Simulation summary

With r2SCAN, we obtain for tetragonal LaAuGa6 in P4/mmm (under biaxial strain of -1% in the (100) plane) a density of states within about 0.2 eV of the Fermi level of 0.244 states/eV per atom, an energy relative to the unstrained cell of 1.577 meV/atom and a mean in-plane stress, positive in tension of -1.322 GPa.
With LDA, we obtain for tetragonal Pt3Cu in I4/mmm a density of states within about 0.2 eV of the Fermi level of 1.264 states/eV per atom and a mean Fermi velocity of 2.581 10⁵ m/s.
With r2SCAN, we obtain for monoclinic Ag4AuSn in C2 (-1.2% uniaxial strain parallel to [001]) a density of states within about 0.2 eV of the Fermi level of 0.264 states/eV per atom, an energy relative to the unstrained cell of 0.747 meV/atom and a uniaxial stress, positive in tension of -0.803 GPa.
With HSE06, we obtain for Mg2Rh3In in Cmmm (-2.25% uniaxial strain along [100]) a density of states within about 0.2 eV of the Fermi level of 0.316 states/eV per atom, an energy relative to the unstrained cell of 4.643 meV/atom and a uniaxial stress, positive in tension of -4.441 GPa.
Calculations on orthorhombic ScZr4Tl in Cmmm with WC yield a density of states within about 0.2 eV of the Fermi level of 1.110 states/eV per atom.
Measurements on RbFeSe2 (C2/c) find an ordered moment of 2.66 μB (powder, for Fe, neutron diffraction). With LDA, we obtain for tetragonal RbFeSe2 in I-4m2 (remark: not the ground state) a density of states within about 0.2 eV of the Fermi level of 0.874 states/eV per atom, a mean Fermi velocity of 2.603 10⁵ m/s and a largest spin moment on one atom of 0.000 μB.
With HSE06, we obtain for TaNbMo2P4 in Pmm2 a density of states within about 0.2 eV of the Fermi level of 0.327 states/eV per atom, a shear modulus (Hill average) of 146.1 GPa, a Young's modulus (Hill average) of 361.1 GPa, a Poisson's ratio (Hill average) of 0.236, a longitudinal speed of sound in a polycrystal of 7.157 km/s and a transverse speed of sound in a polycrystal of 4.209 km/s.
With SG4, we obtain for Hf2Zr2CN3 in P3m1 a density of states within about 0.2 eV of the Fermi level of 0.253 states/eV per atom.
With PBEsol, we obtain for tetragonal TaCo2B2 in I4/mmm (under biaxial strain of -2.25% in the (110) plane) a density of states within about 0.2 eV of the Fermi level of 0.543 states/eV per atom, an energy relative to the unstrained cell of 22.16 meV/atom and a mean in-plane stress, positive in tension of -17.51 GPa.
Calculations on tetragonal CuAg2Al in I4/mmm (at the lattice parameters of CuAg2In) with LDA yield a density of states within about 0.2 eV of the Fermi level of 0.321 states/eV per atom and a mean Fermi velocity of 10.74 10⁵ m/s.
With PBEsol, we obtain for tetragonal ZrPtGe2 in P4/nmm a density of states within about 0.2 eV of the Fermi level of 0.490 states/eV per atom, a shear modulus (Hill average) of 78.91 GPa, a Young's modulus (Hill average) of 200.1 GPa, an elastic constant C11 of 228.0 GPa, an elastic constant C12 of 128.2 GPa and an elastic constant C13 of 94.34 GPa.
Calculations on rhombohedral CuSnS3 in R-3 (uniaxial strain ∥ [0001]: -2.25%, transverse dimensions constant) with optB88-vdW yield a density of states within about 0.2 eV of the Fermi level of 0.737 states/eV per atom.
With HSE06, we obtain for monoclinic Rh2Co3Ni in C2/m (-1% uniaxial strain parallel to [001]) a density of states within about 0.2 eV of the Fermi level of 0.322 states/eV per atom, a spin polarisation near the Fermi level of -20.76 % and a largest spin moment on one atom of 2.303 μB.
With PBEsol, we obtain for orthorhombic Ti5Te in Cmmm (P = 12 GPa) a density of states within about 0.2 eV of the Fermi level of 1.327 states/eV per atom.
Calculations on orthorhombic ordered Nb0.5Ta1.5Si in Fmm2 with HSE06 yield a density of states within about 0.2 eV of the Fermi level of 0.404 states/eV per atom.
With HSE06, we obtain for cubic PdAl in P213 (shear strain of +1.5% between the [110] and [001] directions) a density of states within about 0.2 eV of the Fermi level of 0.209 states/eV per atom, an energy relative to the unstrained cell of 0.818 meV/atom and a shear stress of 1.170 GPa.
With LDA, we obtain for trigonal Sn3NbS2Se3 in P3m1 a density of states within about 0.2 eV of the Fermi level of 0.356 states/eV per atom.
Calculations on orthorhombic MoAgCu2 in Pmm2 with mBEEF yield a density of states within about 0.2 eV of the Fermi level of 0.664 states/eV per atom and a mean Fermi velocity of 3.124 10⁵ m/s.
With mBEEF, we obtain for cubic BaCa3Pd in Pm-3m (remark: doubtful) a density of states within about 0.2 eV of the Fermi level of 0.829 states/eV per atom.
With vdW-DF3-opt2, we obtain for rhombohedral NbS2 in R3m (at the lattice parameters of NbSe2) a density of states within about 0.2 eV of the Fermi level of 1.075 states/eV per atom and a mean Fermi velocity of 1.836 10⁵ m/s.
Calculations on rhombohedral La2Ir3Ga in R-3m with HSE06 yield a density of states within about 0.2 eV of the Fermi level of 0.311 states/eV per atom.
With WC, we obtain for BaY2Se3 in P-3m1 a density of states within about 0.2 eV of the Fermi level of 0.414 states/eV per atom.
With r2SCAN+SOC, we obtain for TaAu2 in P63/mmc (on the lattice of TaRh2) a density of states within about 0.2 eV of the Fermi level of 0.538 states/eV per atom.
With HSEsol+SOC, we obtain for orthorhombic VGe2 in Fddd a density of states within about 0.2 eV of the Fermi level of 0.364 states/eV per atom.
Calculations on CaScZn4 in F-43m with TPSS yield a density of states within about 0.2 eV of the Fermi level of 0.501 states/eV per atom.
Calculations on monoclinic Sr2ZnAl6 in C2/m (at the lattice parameters of Ca2ZnAl6) with r2SCAN+SOC yield a density of states within about 0.2 eV of the Fermi level of 0.327 states/eV per atom.
Calculations on cubic ZrNbRu2 in Fm-3m with SCAN yield a density of states within about 0.2 eV of the Fermi level of 0.896 states/eV per atom and a mean Fermi velocity of 3.504 10⁵ m/s.
Calculations on W3Ag in Cmmm with PBEsol yield a density of states within about 0.2 eV of the Fermi level of 0.611 states/eV per atom and a mean Fermi velocity of 5.413 10⁵ m/s.
Calculations on AgCuGa2 in Pmm2 with r2SCAN yield a density of states within about 0.2 eV of the Fermi level of 0.248 states/eV per atom, a mean Fermi velocity of 9.213 10⁵ m/s, a Drude plasma energy (mean over directions) of 7.086 eV and a resistivity times mean free path, ρλ (mean over directions) of 10.99 10⁻¹⁶ Ω m².
With HSE06, we obtain for Sn3Ge2C in I-4m2 (-1% uniaxial strain along [001]) a density of states within about 0.2 eV of the Fermi level of 0.042 states/eV per atom, an energy relative to the unstrained cell of 0.591 meV/atom and a uniaxial stress, positive in tension of -0.846 GPa.
With r2SCAN-L, we obtain for IrAu3 in Pm-3m (remark: doubtful) a density of states within about 0.2 eV of the Fermi level of 0.890 states/eV per atom.
When Mn3Pt (Pm-3m) is measured, the ordered moment is 3 μB (for Mn, 77 K, neutron powder diffraction). Calculations on L12 Mn3Pt in Pm-3m with PBEsol yield a density of states within about 0.2 eV of the Fermi level of 1.199 states/eV per atom, a mean Fermi velocity of 3.497 10⁵ m/s, a spin polarisation near the Fermi level of 15.72 % and a largest spin moment on one atom of 0.570 μB.